Pt₂OsMo₃ (Pmma, no. 51); DFT-r2SCAN; calculated E_gap: 0.00 eV
CaNb3O6 (P6322), (0001) surface; PET-MAD, on structures that it relaxed and DFT didn't (remark: on (0001), next to Ca and O); H₂ dissociation barrier starting from the gas-phase molecule, with energies and relaxed structures from a machine-learned interatomic potential: 0.30 eV; MLIP activation barrier E_a for dissociation of adsorbed H₂ at MLIP-optimized geometries: 0.59 eV; transition-state energy E_TS for dissociative adsorption of H₂ (ML force field for both relaxation and energies): 0.30 eV; H₂ dissociation final-state energy E_FS (adjacent fragments, ML potential energies and geometries): 0.26 eV
Al₃DyC₃ (Pbca, no. 61); r2SCAN+rVV10; ρ_calc: 5.33 g/cm^3; formation energy with respect to competing phases: -106 meV atom⁻¹
Al₇PbTl₃S₁₃ (R3c, no. 161); DFT-r2SCAN; formation energy per atom: -1.12 eV per atom
ilmenite CdTiO3 (R-3); DFT-PBEsol; volume: 11.7 A^3/atom; vs lab value: volume = 11.85 Å³/atom (diffraction)
NaBeAlTe3 (Cc), (100) surface; r2SCAN+rVV10 (remark: may be polar); surface energy σ: 0.42 J/m^2
CdNi₁₂O₁₆H₁₀F₄ (C2/m, no. 12); r2SCAN+U (remark: the magnetic order is undecided); net magnetic moment μ: 0.19 μ_B/atom
LuB₃C₃ (P-62m, no. 189); DD-r2SCANH with spin-orbit coupling; calculated E_gap: 0.90 eV
LaCO (C2/m, no. 12); r2SCAN+rVV10; volume: 17.0 A^3/atom
ScMg₂Sr₂LiN₄ (P2₁/m, no. 11); DFT-r2SCAN; bulk modulus B_0: 93 GPa
Au2Al3Sn (R-3m), (0001) surface; DFT-r2SCAN; surface energy σ: 0.27 J/m^2
BeB₃₁ON₃₁ (R3m, no. 160); DFT-r2SCAN; bulk modulus B_0: 383 GPa